crystal  space group  system  functional  result  expt.
SrGeCl6  Fm-3m, No. 225  -  DFT-r2SCAN  computed smallest direct gap 2.094 eV  -
ordered ScAl0.75Ga0.25  Cm, No. 8  -  DFT-PBEsol  formation energy -0.46 eV per atom  -
HfCl2  R3m, No. 160  -  rVV10  volume 21.2 Å³ per atom  -
gamma′-AlNi3  Pm-3m, No. 221  ε_biax = +3.6% in the (110) plane  DFT-HSE06  density of states within about 0.2 eV of the Fermi level 0.248 states/eV per atom; spin polarisation near the Fermi level 17.74 %; largest spin moment on one atom 0.580 μB; energy relative to the unstrained cell 30.57 meV/atom; mean in-plane stress, positive in tension 11.35 GPa  unstrained AlNi3 (cubic Cu3Au type (L1_2), Pm-3m): ordered moment = 0.075 μB (for Ni, magnetisation)
Bi2S3  R-3c  +1.6% uniaxial strain along [0001]  rev-vdW-DF2  volume 28.6 Å³ per atom  unstrained Bi2S3 (Pnma): volume = 24.91 Å³/atom (diffraction)
NaSrBa2  F-43m, No. 216  -  LAK  volume 58.2 Å³ per atom  -
Cr2V  Fd-3m, No. 227  -  DFT-r2SCAN  lowest optical phonon at the zone centre (negative if imaginary) 214.8 cm⁻¹  -
BiY3O4Se2  Amm2, No. 38  -  MACE-MPA-0 (machine-learned potential)  volume 18.3 Å³ per atom  -